formula & space group & system & method & remark & result & experimental value \\
\hline
α-titanium & P6$_{3}$/mmc & external pressure of 15 GPa & GGA-PBEsol & doubtful & mean linear thermal expansion coefficient at 300 K 3.720 10⁻⁶/K & Ti (hcp, P63/mmc) at ambient pressure: linear thermal expansion coefficient 8.4 10⁻⁶/K (293 to 313 K) \\
Al$_{3}$PAs$_{2}$ & I$\bar{4}$m2 & - & PET-OMat-S (machine-learned potential) & - & energy of formation -0.52 eV/atom & - \\
Mg$_{2}$ZnN$_{2}$ & P$\bar{3}$m1 & - & GGA-PBEsol & - & volume 11.2 Å³/atom & - \\
hcp zinc metal & P6$_{3}$/mmc & - & r2SCAN meta-GGA & - & resistivity from phonons at 300 K (in the basal plane) 5.688 μΩ cm; resistivity from phonons at 300 K (along c) 5.447 μΩ cm; electron-phonon coupling constant λ 0.382; electrons' mean free path at 300 K 18.53 nm & resistivity 5.9 μΩ cm (hexagonal, single crystal, in the basal plane, 298 K), resistivity 6.15 μΩ cm (hcp, along c, 298 K), electron–phonon coupling constant 0.38 (hcp) \\
niningerite (magnesium monosulfide) & - & external pressure of 10 GPa & PET-OMAD-S (machine-learned potential) & without LO-TO splitting & top optical phonon 329 cm-1 & MgS (Fm-3m) at ambient pressure: highest zone-centre phonon 240 cm⁻¹ (infrared spectroscopy) \\
Na$_{4}$IF$_{3}$ & Pm$\bar{3}$m & - & DFT-LDA & - & volume 18.5 Å³/atom & - \\
ZnSe (zinc monoselenide) & - & [111] axis strained uniaxially by +1% & MACE-MPA-0 (machine-learned potential) & - & energy relative to the unstrained cell 0.682 meV/atom; uniaxial stress, positive in tension 0.921 GPa & - \\
rock-salt strontium monoselenide & - & biaxially strained by -3% in the (001) plane & PET-OMat-S (machine-learned potential) & - & energy relative to the unstrained cell 19.83 meV/atom; mean in-plane stress, positive in tension -3.722 GPa & - \\
ordered Hf$_{0.5}$Zr$_{0.5}$C & I4$_{1}$/amd & - & AM05 & - & calculated band gap 0.00 eV & - \\
Ag (metallic silver) & - & external pressure of 6 GPa & GFN1-xTB (tight binding) & - & volume 18.0 Å³/atom & Ag (Fm-3m) at ambient pressure: volume 16.87 Å³/atom (diffraction) \\
ordered AlSb$_{0.5}$As$_{0.5}$ & P$\bar{4}$m2 & - & DFT-LDA & - & volume 25.2 Å³/atom & - \\
zinc-blende AlAs & F-43m & -3.6% uniaxial strain along [110], other dimensions held & GGA-PBEsol & doubtful & mean electron mass 0.31 m_e & unstrained AlAs (F-43m): electron mass 0.35 m_e (density-of-states, approximate) \\
NbHfC$_{2}$ & R$\bar{3}$m & - & r2SCAN meta-GGA & - & density of states within about 0.2 eV of the Fermi level 0.303 states/eV per atom; mean Fermi velocity 6.721 10⁵ m/s; Drude plasma energy (mean over directions) 5.834 eV; Drude plasma energy (in the basal plane) 5.748 eV; Drude plasma energy (along c) 6.004 eV; resistivity times mean free path, ρλ (mean over directions) 10.62 10⁻¹⁶ Ω m² & - \\
Zn$_{2}$CaSb$_{2}$ & P$\bar{3}$m1 & - & GGA-PBE & - & density of states within about 0.2 eV of the Fermi level 0.037 states/eV per atom & - \\
half-Heusler PtHfGe & - & [001] axis strained uniaxially by +1.6% & GGA-PBEsol & doubtful & mean electron mass 1.01 m_e & - \\
Sn2CuIn & P-6m2 & - & revPBE & - & density of states within about 0.2 eV of the Fermi level 0.421 states/eV per atom & - \\
Cu$_{2}$SnSb & P$\bar{6}$m2 & - & r2SCAN meta-GGA & - & resistivity from phonons at 300 K (in the basal plane) 9.358 μΩ cm; resistivity from phonons at 300 K (along c) 12.83 μΩ cm; electron-phonon coupling constant λ 0.448; electrons' mean free path at 300 K 10.55 nm & - \\
MgO (magnesium monoxide) & - & biaxially strained by +1% in the (111) plane & GGA-PBEsol & - & energy relative to the unstrained cell 2.052 meV/atom; mean in-plane stress, positive in tension 3.805 GPa & - \\
RbO$_{3}$Cl & R3m & - & GGA-PBEsol & - & energy of formation -0.85 eV/atom & formation enthalpy -392.4 kJ/mol, or -0.8134 eV/atom (298 K) \\
ordered ZnS$_{0.5}$Te$_{0.5}$ & P3m1 & +3% (0001) biaxial strain, out-of-plane dimension fixed & HSE06@PBE & - & calculated smallest direct gap 1.048 eV & - \\
rock-salt lead monotelluride & Fm$\bar{3}$m & - & DFT-LDA & - & bulk modulus 49 GPa & bulk modulus 38.9 GPa (6-coordinated) \\
rock-salt LaSe & Fm-3m & - & DFT-LDA & - & volume 26.7 Å³/atom & volume 27.65 Å³/atom (diffraction) \\
rock-salt HfC & Fm-3m & - & vdW-DF-cx & - & density of states within about 0.2 eV of the Fermi level 0.140 states/eV per atom & - \\
2H-MoSSe & P63mc & +2% biaxial strain in the (0001) plane & DFT-LDA & - & calculated band gap 0.67 eV & MoSSe (P3m1): band gap 1.96 eV (film, 1 layer, 13 K, scanning tunnelling spectroscopy) \\